GaMnIr2 (space group P4/mmm) by PBEsol+DMFT -> highest long-lived on-site d-electron moment in the paramagnetic (PM) phase 3.546 Bohr magnetons, highest instantaneous on-site magnetic moment of the d electrons 3.714 Bohr magnetons
Ga4AlP5 (space group I-4m2) by DD-r2SCANH -> computed lowest direct band-gap energy E_dir 2.324 eV, median energy of optical excitations 5.466 eV
C4H8N10O8 (space group P-1), external pressure of 2 GPa by HSE06+D3(BJ) (remark: doubtful: the cell isn't fully relaxed) -> computed bandgap energy 3.79 eV
MgMnSi (space group P4/nmm) by r2SCAN meta-GGA -> E_form -0.24 eV per atom
Li3VS3Te (space group R3m) by SevenNet-l3i5 (machine-learned potential) -> cell volume per atom 26.8 Å³/atom
NbW4 (space group I4/m) by HSE06 hybrid DFT -> frequency of the lowest Γ-point optical mode (negative values denote imaginary frequencies) 147.5 1/cm
half-Heusler TiPdGe by DFT-LDA -> cell volume per atom 16.5 Å³/atom [experimental value: TiPdGe (P-62m): volume = 15.52 Å³/atom (293 K, diffraction)]
Ru5CoNi2 (space group I4/mmm), at 4 GPa by LDA (VWN) -> net magnetic moment μ 0.19 μB/atom
double perovskite LiLa2NbO6 by DFT (PBEsol) -> ε(0) 33.7
Al2B4PAs5 (space group Cm) by r2SCAN meta-GGA -> cell volume per atom 16.1 Å³/atom
cubic CaSiO3 perovskite (space group Pm-3m), at 9 GPa by DD-r2SCANH -> computed bandgap energy 7.93 eV
Pd4Ag5 (space group Immm) by MACE-MPA-0 (machine-learned potential) -> cell volume per atom 16.8 Å³/atom
tetragonal CsO2, biaxial ε_∥ = -1.2%, (001) plane by DFT (PBEsol) -> cell volume per atom 21.8 Å³/atom [experimental value: unstrained CsO2 (I4/mmm): volume = 24.55 Å³/atom (diffraction)]
PbCd3S2Se2 (space group R3m) by DFT (PBEsol) -> effective mass of electrons 0.21 m₀
FePd2Au (space group R-3m) by DFT-LDA -> net magnetic moment μ 0.88 μB/atom
Cs2NaP (space group P63/mmc) by HSE06 hybrid DFT (remark: doubtful: it relaxed to a cell whose proportions differ from the given one's by over 8%) -> effective mass of electrons 0.19 m₀
Tl4MoS4 (space group P-43m) by AM05 -> cell volume per atom 28.3 Å³/atom
Mg6Pd8SbAs (space group P2/m), +1% biaxial strain in (001), no Poisson relaxation by r2SCAN meta-GGA -> mean nearest-neighbour (NN) spacing 2.721 Å, shortest As–neighbor distance in the first coordination shell 2.683 Å, distance from As to its farthest first-shell neighbor 2.755 Å
V2O3 (space group C2/m) by DFT (PBEsol) -> cell volume per atom 9.2 Å³/atom [experimental value: V2O3 (R-3c): volume = 9.91 Å³/atom (diffraction)]
BaIrPtO6 (space group P312), +1% biaxial strain in (0001), no Poisson relaxation by M06-SX -> maximum spin magnetic moment on a single atom 1.608 Bohr magnetons
TiSn2S2Se4 (space group P3m1), at 3 GPa by rev-vdW-DF2 -> reflectivity at 589 nm 41.23 %, RI at 589 nm 3.783, imaginary refractive index (589 nm) 1.695, RI at 193 nm 1.417, imaginary refractive index (193 nm) 2.292
HfPd (space group P4/nmm) by RPA@r2SCAN -> E_form -0.64 eV per atom [experimental value: HfPd (Cmcm): formation enthalpy = -134.8 kJ/mol (high-temperature mixing calorimetry at 1400 K)]
Pt2Si3 (space group P63/mmc), +3% biaxial strain in the (10-10) plane by LAK -> computed bandgap energy 0.00 eV
CsAs4N3O6 (space group P6/mmm), +1.8% shear strain between [1-100] and [11-20] by r2SCAN meta-GGA (remark: doubtful) -> harmonic mean of the directional hole effective masses 2.374 m₀